When orthorhombic AlGaS3 (Pmm2) is calculated with PET-OMAD-S (machine-learned potential), the ΔHf is -0.87 eV atom⁻¹.
When rhombohedral Sc8AsP3S4 (R-3m) is calculated with HSE06 hybrid DFT, the ΔHf is -1.91 eV atom⁻¹.
We ran PET-OMat-S (machine-learned potential) on orthorhombic Mn4FeCoAl6 (Amm2) and found that its ΔHf is -0.32 eV atom⁻¹.
When hexagonal CaAs (P63/mmc) (wurtzite input cell) is calculated with DFT (PBEsol), the ΔHf is -0.56 eV atom⁻¹.
When tetragonal ScZr4TiSi4 (P4/m) is calculated with DFT-LDA, the ΔHf is -0.92 eV atom⁻¹.
We ran DFT (PBEsol) on cubic PdIn2 (Fm-3m) and found that its ΔHf is -0.41 eV atom⁻¹.
We ran HSE06 hybrid DFT on cubic potassium hexachlororhenate (remark: not the ground state) and found that its ΔHf is -1.42 eV atom⁻¹. In the lab, it shows a formation enthalpy of -1310.4 kJ/mol, or -1.509 eV/atom (298 K).
We ran r2SCAN meta-GGA on tetragonal barium chromate (BaCrO4) (I41/a) and found that its ΔHf is -2.50 eV atom⁻¹. When BaCrO4 (Pnma) is measured, the formation enthalpy is -1446 kJ/mol.